- MgTaRu2 [Fm-3m]: r2SCAN DOS near E_F (about ±0.2 eV) 0.718 states/eV per atom, mean Fermi velocity ⟨v_F⟩ 4.224 10⁵ m/s, polycrystalline shear modulus in the Voigt-Reuss-Hill approximation 97.23 GPa, VRH Young's modulus 253.5 GPa, elastic modulus C11 350.6 GPa, elastic modulus C12 147.0 GPa
- magnesium indium selenide (MgIn2Se4) [I-42m]: HSE06 average volume per atom 28.9 Å³ per atom
- Hg4STe3 [P3m1]: r²SCAN0 (remark: doubtful: the k-mesh, or the interpolation on it, may be too coarse) calculated lowest direct band-gap energy E_dir 0.396 eV
- HgSc2Se4 [P-42m], in the unit cell of HgGa2Se4: B1WC calculated energy band gap 1.56 eV
- InAl2N3 [I-4m2]: HSE06 calculated lowest direct band-gap energy E_dir 2.944 eV
- zinc aluminum selenide (ZnAl2Se4) [P-42m]: HISS calculated lowest direct band-gap energy E_dir 3.618 eV; vs experimental value: ZnAl2Se4 (I-4): band gap = 3.52 eV (at 13 K, by optical spectroscopy, on a single crystal)
- NaGeSb [P63mc], +1% biaxial strain parallel to (0001): GW (G0W0 from HSE06) calculated lowest direct band-gap energy E_dir 0.880 eV
- Al2AsSb [I-42d]: HSE06 calculated energy band gap 1.85 eV
- Al2CS [P-4m2]: MACE-MPA-0 (machine-learned potential) (remark: without LO-TO splitting) highest Γ-point phonon frequency 648 1/cm
- RuPtO4 [Cmmm], +1.2% biaxial strain parallel to (001): r2SCAN calculated energy band gap 0.00 eV
- Mg2ScPb [P4/mmm]: r2SCAN formation energy -0.32 eV atom⁻¹
- MgZrAuPd [F-43m]: r2SCAN ρ 9.653 g/cm^3, mean distance to the closest neighbouring atom 2.860 Å, a 6.606 Å, ⟨d⟩ from the Pd site to its 8 NNs 2.860 Å
- As3PTe6 [Pm]: HSE06+D3(BJ) (remark: doubtful: the cells may differ in a second way, such as a distortion that only some of them made, so their differences needn't come from the stated change) average volume per atom 25.6 Å³ per atom
- TaMoSSe3 [P3m1]: rVV10 formation energy -0.77 eV atom⁻¹
- InAsSnS [R3m]: r2SCAN DOS near E_F (about ±0.2 eV) 0.134 states/eV per atom
- Ge6MoWCo4 [I4/mmm]: AM05 (remark: doubtful: it includes the strain energy of another functional's geometry) formation energy -0.01 eV atom⁻¹
- Zn2SnSiAs4 [I-42m], +1.6% biaxial strain parallel to (001): HISS average volume per atom 23.4 Å³ per atom
- ZrAgIn2 [P4/mmm]: r2SCAN DOS near E_F (about ±0.2 eV) 0.359 states/eV per atom, mean Fermi velocity ⟨v_F⟩ 6.172 10⁵ m/s, free-carrier plasma energy averaged over all directions 4.560 eV, bare in-plane plasma frequency ω_p,ab 4.321 eV, unscreened plasma frequency along c 5.002 eV, orientationally averaged ρλ figure of merit 17.33 10⁻¹⁶ Ω m²
- Pt4Ag6LiAu [I4/mmm]: HSE06 (remark: without LO-TO splitting) highest Γ-point phonon frequency 298 1/cm
- vanadium tetrafluoride (VF4) [P21/c]: rVV10 magnetization M 0.20 μB per atom
- Ba2SrWO6 [Fm-3m], in the unit cell of Ba2CaWO6: r²SCAN+rVV10+SOC calculated lowest direct band-gap energy E_dir 3.444 eV
- Cu5SnSi [P4/mmm]: r2SCAN average volume per atom 13.9 Å³ per atom
- V4SiSnC2 [P-6m2]: PET-MAD-S 1.6 (machine-learned potential) formation energy -0.50 eV atom⁻¹
- Pb2Zn3STe4 [R3m]: PET-OMAD-S+D3(BJ) (machine-learned potential) (remark: without LO-TO splitting) highest Γ-point phonon frequency 272 1/cm